Computed values

r2SCAN meta-GGA gives Mg<sub>2</sub>Al<sub>3</sub>GaS<sub>4</sub>Se<sub>4</sub> (P1, #1) a computed E<sub>gap</sub> of 3.42 eV. DFT (PBEsol) gives a (10-10)-oriented Mg<sub>6</sub>MnGa<sub>2</sub> surface (P-62m, #189) (6.9 Å slab) (remark: not the ground state) a magnetic moment of 0.38 Bohr magnetons per atom. HSE06 hybrid DFT predicts that Xe<sub>i</sub> (q = 0) in SrPtTeO<sub>6</sub> (P312, #149) (cell size N<sub>atoms</sub> = 27) has a computed largest energy gap near the Fermi level of 3.371 eV and a computed electronic gap between occupied and empty levels of 3.371 eV. OFR2 gives Ag<sub>5</sub>Te<sub>2</sub>S (C2/c, #15) a N(E) within ~0.4 eV of E<sub>F</sub> of 0.403 states/eV per atom. DFT (PBEsol) gives Pt substituting for Si in Y5Si3 (P63/mcm) (1 in 12) a N(E) within ~0.4 eV of E<sub>F</sub> of 0.746 states/eV per atom. HSE06 hybrid DFT gives the (11-20) surface of RaWF6 (R-3m) (11.4 Å film) (remark: doubtful: the result may owe much to the strain of another method's geometry) a computed E<sub>gap</sub> of 0.53 eV. DFT (PBEsol) predicts that Sc<sub>4</sub>Pt<sub>2</sub>CuZn (C2/m, #12) has a computed E<sub>gap</sub> of 0.00 eV. rVV10 predicts that a 2D form of ZrPt<sub>2</sub>S<sub>2</sub>Se<sub>4</sub> (Cm, #8) (2 layers thick) (remark: doubtful) has an EA of 5.16 eV. r2SCAN meta-GGA predicts that Na5HCl3F (Cm) (remark: doubtful) has a m<sub>h</sub>* (harmonic average over directions) of 4.066 m_e. MS-PBEl predicts that the (100) surface of Ca2Pd3 (P4/mbm) (10.5 Å film) has a N(E) within ~0.2 eV of E<sub>F</sub> of 0.371 states/eV per atom. HISS predicts that a sheet of MgMoO4 (C2/c) (1 layer) has a computed E<sub>gap</sub> of 5.65 eV. In the lab, MgMoO4 (C2/m) shows an optical gap of 4.97 eV (the energy at which the edge's Urbach tails converge, from 100 to 500 K, by optical absorption, on a single crystal). r2SCAN meta-GGA predicts that a (010)-oriented Sc<sub>4</sub>N<sub>2</sub>Se<sub>3</sub> surface (C2/m, #12) (3.7 Å slab) has a computed E<sub>g</sub> (direct) of 2.931 eV. r2SCAN meta-GGA predicts that a (11-20)-oriented FePtPdNi surface (R3m, #160) (4.0 Å slab) has a magnetic moment of 1.27 Bohr magnetons per atom. MACE-MPA-0 (machine-learned potential) predicts that Cs<sub>2</sub>PdTe<sub>2</sub> (Pbam, #55) has a K<sub>0</sub> of 18 GPa. evGW0@r2SCAN gives alpha-BiI (C2/m) a computed largest energy gap near the Fermi level of 1.409 eV and a computed electronic gap between occupied and empty levels of 1.409 eV. When it is measured, the band gap is 0.17 eV (roughly, a direct gap, at 80 K, by angle-resolved photoemission, on a single crystal). DFT (PBEsol) predicts that Mo<sub>Zr</sub> in Zr<sub>3</sub>O (P6<sub>3</sub>22, #182) (1 out of 18) has a substitution energy E<sub>sub</sub> of 1.52 eV. DFT (PBEsol) predicts that InAu<sub>2</sub>Sb (P4/mmm, #123) has a K<sub>0</sub> of 88 GPa. AM05 predicts that Zn<sub>2</sub>CdHg<sub>2</sub>Se<sub>2</sub>Te<sub>3</sub> (Cm, #8) (remark: doubtful: it includes the strain energy of another functional's geometry) has a ΔE<sub>f</sub> of -0.31 eV per atom. DFT (PBEsol) predicts that PtPdIn (C2/m, #12) (remark: without LO-TO splitting) has a highest phonon wavenumber at q = 0 (without LO–TO splitting) of 192 1/cm. HSE06 hybrid DFT predicts that the (010) surface of In3Ga2As4Sb (Cm) (4.2 Å film) has a computed E<sub>g</sub> (direct) of 2.240 eV. SOGGA predicts that a (001)-oriented MgZrSb surface (P4/nmm, #129) (14.7 Å slab) has a WF of 3.72 eV. HSE06+D3(BJ) gives a 2D form of Mo<sub>3</sub>S<sub>2</sub>Se<sub>3</sub>Te (Cm, #8) (2 layers thick) a m<sub>e</sub>* of 0.47 m_e. PET-MAD-S 1.6 (machine-learned potential) predicts that SnGe2N4 (Fd-3m) has a shear modulus (VRH average) of 130.4 GPa, a modulus of elasticity (Hill average) of 324.8 GPa, a C11 of 306.4 GPa, a C12 of 165.2 GPa, a C44 of 196.5 GPa and a frequency of the highest optical mode at Γ in the computed cell of 864.4 1/cm. HSE06 hybrid DFT predicts that As<sub>Te</sub> (next to 2 Cd and 2 Zn) in Cd<sub>3</sub>ZnS<sub>2</sub>Te<sub>2</sub> (Pmm2, #25) (1 out of 8) has a computed largest energy gap near the Fermi level of 1.080 eV and a computed electronic gap between occupied and empty levels of 0.000 eV. HSE06 hybrid DFT gives V<sub>P</sub> (q = 0) (site 4 of 4) in B<sub>3</sub>P<sub>2</sub>Sb (P3m1, #156) (cell size N<sub>atoms</sub> = 48) a net spin magnetisation per cell of 1 μB. optB88-vdW predicts that Ti<sub>2</sub>IrGe<sub>2</sub> (P4/mnc, #128) has a N(E) within ~0.4 eV of E<sub>F</sub> of 0.700 states/eV per atom. GAM gives In<sub>Y</sub> in LaYSeS (R3m, #160) (1 out of 7) (remark: doubtful: it includes the strain energy of another functional's geometry) a substitution energy E<sub>sub</sub> of 2.37 eV. HSE06 hybrid DFT predicts that Ge<sub>Te</sub> (q = 0) (site 1 of 2) in Y<sub>8</sub>GaGe<sub>3</sub>Te<sub>4</sub> (R-3m, #166) (relative to the pure elements, supercell of 32 atoms) (remark: doubtful: it includes the strain energy of another functional's geometry) has an energy of formation of 2.30 eV. r2SCAN meta-GGA gives the (010) surface of Mg2Y3Au3In (Amm2) (19.5 Å film) a surface energy σ of 1.42 J/m². PBEsol+DMFT gives Mg substituting for Ni in Ni2SiO4 (Fd-3m) (1 in 8) a largest local d moment surviving at long times in the paramagnet of 1.877 μB and a largest instantaneous d-electron local moment of 1.909 μB. TM predicts that Cu<sub>10</sub>Zn<sub>8</sub>InSn (I4/mmm, #139) (remark: doubtful: it includes the strain energy of another functional's geometry) has a ΔE<sub>f</sub> of -0.07 eV per atom. rVV10 gives a sheet of InNbO3 (R-3) (2 layers) a valence band maximum below the vacuum level of 4.54 eV.